Simulation summary

Formula; Space group; Case; measured; Functional; Result
AlFe2Mn; I4/mmm; -; -; PET-OMat-S (machine-learned potential); atomic volume 11 Å^3/atom
Sc3CoC4; Immm; -2% biaxial strain in the (001) plane; Sc3CoC4 (high-temperature orthorhombic, Immm): a = 3.395, b = 4.375, c = 11.997 Å (single crystal, 300 K, single-crystal X-ray diffraction, on the paper's own axes); GGA-PBE; "unit-cell edge length a 3.358 Å; b-axis lattice constant 4.251 Å; lattice parameter c 12.09 Å; density 4.653 g/cm³; average nearest-neighbor distance 1.853 Å; shortest Co nearest-neighbour distance 2.049 Å"
LaTaSe4; Cmc21; at 1 GPa; -; r²SCAN; atomic volume 26 Å^3/atom
Ag4LaLiGe4; P4mm; -; -; r²SCAN; electronic density of states near the Fermi level (within about 0.2 eV) 0.392 states/eV per atom